With GFN1-xTB (tight binding), we obtain for Mo3S4Se4Sn (Pmm2, #25) (biaxially strained by -2.25% in the (010) plane) (remark: doubtful: it relaxed to a cell whose proportions differ from the given one's by over 8%) a volume of 18.4 Å³/atom.

Calculations on zinc blende ZnTe (biaxially strained by +0.8% in the (001) plane) with rSCAN yield a volume of 28.5 Å³/atom. In the lab, unstrained ZnTe (F-43m) shows a volume of 28.22 Å³/atom (diffraction).

With MACE-MPA-0 (machine-learned potential), we obtain for Au5Cu3 (I4/mmm, #139) (under uniaxial strain of -2.4% in the [110] direction) a volume of 16.0 Å³/atom.

Calculations on GaIn3Se3Te (P3m1, #156) (under uniaxial strain of +2% in the [11-20] direction) with PBE+D3(BJ) yield a volume of 29.6 Å³/atom.

With MACE-MPA-0 (machine-learned potential), we obtain for La4O12Zr3 (R-3, #148) (biaxially strained by +0.5% in the (0001) plane) a volume of 14.2 Å³/atom.

Calculations on ordered Hf0.5Ti0.5O2 (I-4m2, #119) (under uniaxial strain of +2% in the [001] direction) with DFT (PBEsol) yield a volume of 12.7 Å³/atom.

Calculations on Ni2ZrO4 (C2/c) with PBE+U yield a volume of 11.9 Å³/atom.

With PET-OMAD-S (machine-learned potential), we obtain for rock salt potassium fluoride a volume of 18.7 Å³/atom. In experiments on it, the volume is 19.11 Å³/atom (diffraction).

With DFT (PBE), we obtain for Y6TaNbO14 (C2/m) (-0.75% biaxial strain in the (010) plane) a volume of 13.3 Å³/atom.

Calculations on Ni4SiGe3 (Pm) with DFT (PBEsol) yield a volume of 12.8 Å³/atom.

With DFT-LDA, we obtain for SnZr2MoS8 (P3m1) a volume of 19.9 Å³/atom.

Calculations on α-manganese dioxide (ferromagnetic) with DFT (PBE) yield a volume of 11.6 Å³/atom. In experiments on MnO2 (I4/m), the volume is 11.43 Å³/atom (diffraction).

Calculations on antifluorite Mg2Sn (Fm-3m) (at 6 GPa) with SCAN yield a volume of 23.1 Å³/atom. When Mg2Sn (Fm-3m) at ambient pressure is measured, the volume is 25.80 Å³/atom (diffraction).

With PET-OMat-S (machine-learned potential), we obtain for Fe3O4 (iron(II,III) oxide) (F-43m, #216) a volume of 11.2 Å³/atom. Experimentally, it has a volume of 10.56 Å³/atom (diffraction).

With DFT (PBEsol), we obtain for CuKN2V (P-4m2, #115) a volume of 15.0 Å³/atom.

Calculations on AgBaGeLiSe4 (I-4, #82) with DFT (PBEsol) yield a volume of 25.3 Å³/atom.

Calculations on AlB2N3 (R32, #155) with r²SCAN+D3(BJ) yield a volume of 10.6 Å³/atom.

Calculations on 1T'-tantalum ditelluride (C2/m, #12) (biaxially strained by -1% in the (001) plane) with r²SCAN+D3(BJ) yield a volume of 26.1 Å³/atom. Experiment gives unstrained TaTe2 (C2/m) a volume of 26.32 Å³/atom (diffraction).

Calculations on Ga2MoSc (Pmm2, #25) (biaxially strained by +2% in the (001) plane) with DFT (PBE) yield a volume of 17.8 Å³/atom.

Calculations on cubic sodium antimonide (Fm-3m, #225) with r2SCAN meta-GGA yield a volume of 25.9 Å³/atom. In the lab, Na3Sb (P63/mmc) shows a volume of 29.48 Å³/atom (diffraction).

Calculations on TiSi (titanium monosilicide) (Cmmm, #65) (biaxially strained by +1.5% in the (010) plane) with PET-OMat-S (machine-learned potential) yield a volume of 14.6 Å³/atom.

With r2SCAN meta-GGA, we obtain for Si2C3 (R3m) (at 12 GPa) a volume of 8.9 Å³/atom.

Calculations on BaCaHf2O6 (Amm2, #38) with rSCAN yield a volume of 14.0 Å³/atom.

With DFT (PBEsol), we obtain for hexagonal lanthanum oxysulfide a volume of 19.2 Å³/atom. Measurements on La2O2S (P-3m1) find a volume of 19.70 Å³/atom (diffraction).